Calculated properties

Within PET-OMAD-S (machine-learned potential), SrAl<sub>2</sub>Si<sub>2</sub> (P-3m1) is found to have a B<sub>0</sub> of 58 GPa. When it is measured, the bulk modulus is 64 GPa (alpha, trigonal CaAl2Si2-type, powder, 300 K, high-pressure synchrotron XRPD).

Within LAK, LiO3Br (R3m) is found to have an electron band mass of 0.77 m_0.

Within Stillinger-Weber (force field), Cd<sub>2</sub>TeS (Cm) is found to have a CdS–CdTe mixing energy (P63mc endmembers as reference) of 41.92 meV/atom.

hexagonal diamond Si (P63/mmc) (+2.25% shear strain between [1-100] and [11-20]) was studied in PET-MAD-S 1.6 (machine-learned potential), where its lowest Γ-point phonon frequency excluding acoustic modes (imaginary reported as negative) equals 119.1 cm-1.

rock-salt BaS (Fm-3m) was studied in DFT-PBEsol, where its isotropic average of the lattice thermal conductivity tensor at 300 K equals 7.396 W m-1 K-1 and its lattice thermal conductivity (κ<sub>xx</sub> + κ<sub>yy</sub> + κ<sub>zz</sub>)/3 at 300 K with one isotope per element equals 7.436 W m-1 K-1.

Within PET-OMAD-S (machine-learned potential), GaAl<sub>2</sub>N<sub>3</sub> (I-4m2) is found to have an isotropic average of the lattice thermal conductivity tensor at 300 K of 110.0 W m-1 K-1, a κ<sub>ph</sub>(300 K) perpendicular to the c axis of 129.2 W m-1 K-1 and a lattice thermal conductivity (κ<sub>xx</sub> + κ<sub>yy</sub> + κ<sub>zz</sub>)/3 at 300 K with one isotope per element of 115.1 W m-1 K-1.

rhombohedral NaN<sub>3</sub> (uniaxially strained by +1% along [0001]) was studied in PET-OMAD-S (machine-learned potential), where its V/N equals 15 Å3/atom.

Within DFT-PBEsol, Au2PdIn (P3m1) is found to have a density of electronic states g(E) within roughly 0.2 eV on either side of the Fermi level of 0.359 states/eV per atom, an arithmetic mean of the Voigt and Reuss shear moduli of 24.71 GPa, a Young's modulus (Voigt–Reuss–Hill average) of 69.88 GPa, an elastic modulus C<sub>11</sub> of 142.3 GPa, an elastic modulus C<sub>12</sub> of 116.1 GPa and an elastic modulus C<sub>13</sub> of 133.4 GPa.

CuTiS2 (P-3m1) was studied in DFT-PBEsol, where its E<sub>form</sub> equals -1.0 eV/atom.

CuAl<sub>2</sub> (P-3m1) (in the NiAl<sub>2</sub> lattice) was studied in DFT (LDA), where its density of electronic states g(E) within roughly 0.2 eV on either side of the Fermi level equals 0.213 states/eV per atom.

BaAg<sub>2</sub>S<sub>2</sub> (I4/mmm) was studied in DFT-PBE, where its electron band mass equals 0.18 m_0.

rock-salt HfN (Fm-3m) (+0.8% uniaxial strain along [110]) was studied in DFT-PBEsol (remark: without LO-TO splitting), where its top zone-centre optical mode equals 506 cm-1.

Within DFT-PBEsol, alpha-GaF<sub>3</sub> is found to have an elastic modulus C<sub>44</sub> of 66.37 GPa, a highest Γ-point phonon frequency of the simulation cell of 639.1 cm-1, a polycrystalline Poisson's ratio ν (Hill average) of 0.088, a longitudinal sound speed in the polycrystalline material of 4.731 km s⁻¹, a shear sound speed (polycrystalline) of 3.180 km s⁻¹ and a θ<sub>D</sub> from elastic constants of 455.2 K.

Within DFT-r2SCAN, MgGeN<sub>2</sub> (R-3m) (uniaxially strained by +1.6% along [0001]) is found to have a theoretical lowest direct bandgap of 3.346 eV. Experimentally, MgGeN2 (Pna21) has a band gap of 4.28 eV (film, optical transmittance).

Within DFT (LDA), ScB<sub>2</sub>C<sub>2</sub> (P4/mbm) is found to have an E<sub>form</sub> of -0.5 eV/atom.

Within CHGNet 0.3.0 (machine-learned potential), hcp Hf (P6<sub>3</sub>/mmc) (at 2 GPa) is found to have a lowest Γ-point phonon frequency excluding acoustic modes (imaginary reported as negative) of 31.25 cm-1.